Calculated properties

With HSE03, we obtain for a (100)-oriented PbSn4Se5 surface in I4/mmm (8.5 Å film) a calculated minimum direct band gap of 1.161 eV.

With PBE0@PBE, we obtain for the (110) surface of LiPS3 in C2/m (22.5 Å film) a calculated minimum direct band gap of 3.893 eV.

With r²SCAN, we obtain for the (11-20) surface of Ge7C in P3m1 (3.8 Å film) a calculated minimum direct band gap of 0.585 eV.

In the lab, CdI2 (P63mc) shows a smallest direct gap of 3.8 eV (at an unstated temperature, by optical reflectivity, on a single crystal). Calculations on 14H-CdI2 in P3m1 with HSE06@PBE yield a calculated minimum direct band gap of 3.261 eV.

Calculations on the (100) surface of SnSiO4 in I-4 (8.0 Å film) with PBE yield a calculated minimum direct band gap of 3.067 eV.

Calculations on a two-dimensional crystal of Ge2SbAlSe5 in P3m1 (1 layer) with rev-vdW-DF2 yield a calculated minimum direct band gap of 0.826 eV.

Experimentally, bulk MgO (rock salt, Fm-3m) has a band gap of 7.83 eV. With HSE06, we obtain for the (001) surface of MgO in Fm-3m (8.5 Å film) a calculated minimum direct band gap of 4.896 eV.

With PBE, we obtain for a (10-10)-oriented Al6As5P surface in P31m (12.1 Å film) a calculated minimum direct band gap of 1.696 eV.

With PBEsol, we obtain for the (010) facet of sanmartinite (ZnWO4) (11.6 Å film) a calculated minimum direct band gap of 2.945 eV.

As measured, bulk ZnSe0.5Te0.5 (alloy, F-43m) has a band gap of 2.12 eV. Calculations on a (11-20)-oriented ordered ZnSe0.5Te0.5 surface in P3m1 (8.3 Å film) with LDA yield a calculated minimum direct band gap of 1.990 eV.

Measurements on bulk GeS0.5Se0.5 (alloy, Pnma) find a smallest direct gap of 1.38 eV (polarised absorption and photoreflectance). With HSE06@PBE, we obtain for a two-dimensional crystal of ordered GeS0.5Se0.5 in P2_1/m (4 layers) a calculated minimum direct band gap of 1.703 eV.

When TeO2 (Pbca) is measured, the optical gap is 3.7 eV (optical absorption). With HSE06@PBE, we obtain for β-TeO2 a calculated minimum direct band gap of 3.127 eV.